Computed values

At the r2SCAN+rVV10 level, B3Hg2Ir4 (Amm2, orthorhombic) shows a ΔHf of -0.1 eV atom⁻¹.
According to r2SCAN+D4, lanthanum sulfide bromide (P21/c, monoclinic) has a ΔHf of -2.5 eV atom⁻¹.
At the r2SCAN meta-GGA level, O4PuY (P4/mmm, tetragonal) shows a ΔHf of -3.5 eV atom⁻¹.
At the DFT (PBEsol) level, As2VZr2 (P4/nmm, tetragonal) shows a ΔHf of -1.0 eV atom⁻¹.
According to r2SCAN meta-GGA, GaSi7Ti4 (I-4m2, tetragonal) has a ΔHf of -0.5 eV atom⁻¹.
At the r2SCAN meta-GGA level, BaNaPtSb (F-43m, cubic) shows a ΔHf of -0.6 eV atom⁻¹.
According to r2SCAN meta-GGA, Ge2ThY2 (P4/mbm, tetragonal) has a ΔHf of -0.8 eV atom⁻¹.
According to DFT (PBEsol), GeSbZr (Pnma, orthorhombic) has a ΔHf of -0.6 eV atom⁻¹.
At the r2SCAN meta-GGA level, Au2PdSm (P4/mmm, tetragonal) shows a ΔHf of -0.6 eV atom⁻¹.
At the r2SCAN+rVV10 level, F4LaO2Ta (C2/m, monoclinic) shows a ΔHf of -3.8 eV atom⁻¹.
According to vdW-DF-cx, Ac2BiI2 (P-3m1, trigonal) has a ΔHf of -1.3 eV atom⁻¹.
At the r2SCAN+rVV10 level, Cu3PS4 (I-42m) shows a ΔHf of -0.4 eV atom⁻¹.
According to r2SCAN meta-GGA, As4Sr (P41212, tetragonal) has a ΔHf of -0.5 eV atom⁻¹.
According to DFT (PBE), Au3BaGe3La2 (P3m1, trigonal) has a ΔHf of -0.8 eV atom⁻¹.
At the DFT (PBE) level, BaIr2B2 (I4/mmm) shows a ΔHf of -0.5 eV atom⁻¹.
According to r2SCAN meta-GGA, SrAl2O4 (P21) has a ΔHf of -3.3 eV atom⁻¹. As measured, it has a formation enthalpy of -2325 kJ/mol (298 K, Barin's thermochemical tables).
At the r2SCAN meta-GGA level, N4NbSc2Zr (P4/mmm, tetragonal) shows a ΔHf of -1.9 eV atom⁻¹.
According to DFT (PBE), Gd3Sc3IrPd2 (P-62m) has a ΔHf of -0.7 eV atom⁻¹.
At the r2SCAN+rVV10 level, cadmium metagermanate ilmenite shows a ΔHf of -1.7 eV atom⁻¹.
At the r2SCAN+rVV10 level, lithium hexafluoroaurate (R-3, rhombohedral) shows a ΔHf of -1.7 eV atom⁻¹.
At the r2SCAN+rVV10 level, La2LiRu (Fm-3m, cubic) shows a ΔHf of -0.1 eV atom⁻¹.
According to DFT (PBE), As2CsRu2 (I4/mmm, tetragonal) has a ΔHf of -0.4 eV atom⁻¹.
At the r2SCAN+rVV10 level, Cl6LiRb2Y (I4/m, tetragonal) shows a ΔHf of -2.5 eV atom⁻¹.
At the r2SCAN meta-GGA level, N4P2Sr (P21, monoclinic) shows a ΔHf of -1.0 eV atom⁻¹.
At the r2SCAN+rVV10 level, Pa2SbTe (Fm-3m, cubic) (spin-unpolarized) shows a ΔHf of -0.6 eV atom⁻¹.
At the r2SCAN meta-GGA level, arsenic(III) oxide (Cc, monoclinic) shows a ΔHf of -1.2 eV atom⁻¹. Experimentally, As2O3 (phase not stated) has a formation enthalpy of -157 kcal/mol (298 K).
At the r2SCAN meta-GGA level, LaThAl6 (P-6m2) shows a ΔHf of -0.5 eV atom⁻¹.
According to DFT (PBE), Au2BaLa (Fm-3m, cubic) has a ΔHf of -0.7 eV atom⁻¹.
At the r2SCAN meta-GGA level, 1T-rhodium ditelluride shows a ΔHf of -0.4 eV atom⁻¹.
According to r2SCAN+rVV10, ordered ZnPSe1.5S1.5 (R-3, rhombohedral) has a ΔHf of -0.4 eV atom⁻¹.
According to r2SCAN+rVV10, Cs2I6NaRh (Fm-3m, cubic) has a ΔHf of -1.1 eV atom⁻¹.
According to DFT (PBEsol), BaNa4O3 (P-6m2, hexagonal) has a ΔHf of -1.5 eV atom⁻¹.